{"formula": "WMoGe2", "sg": "#4", "xc": "PET-OMAD-S (machine-learned potential)", "volume per atom [Å^3/atom]": 15.1}
{"formula": "B2 MgAg", "sg": "Pm-3m", "xc": "DFT (PBE)", "volume per atom [Å^3/atom]": 18.8, "expt.": "volume 18.00 Å³/atom (diffraction)"}
{"formula": "FeSb", "sg": "#194", "case": "in the ferromagnetic phase", "xc": "BLYP", "remark": "doubtful", "volume per atom [Å^3/atom]": 19.5}
{"formula": "Ga5As3Sb2", "sg": "C2", "xc": "DFT (PBE)", "volume per atom [Å^3/atom]": 26.1}
{"formula": "Pb2SnTiO6", "sg": "P4/mmm", "case": "at 4 GPa", "xc": "DFT (PBEsol)", "volume per atom [Å^3/atom]": 12.5}
{"formula": "Ru4GeSi3", "sg": "#146", "xc": "DFT-LDA", "volume per atom [Å^3/atom]": 13.0}
{"formula": "C40 VSi2", "sg": "P6422", "xc": "DFT (PBE)", "volume per atom [Å^3/atom]": 12.8, "expt.": "volume 12.82 Å³/atom (diffraction)"}
{"formula": "AlScN2", "sg": "#166", "xc": "DFT (PBEsol)", "volume per atom [Å^3/atom]": 9.8}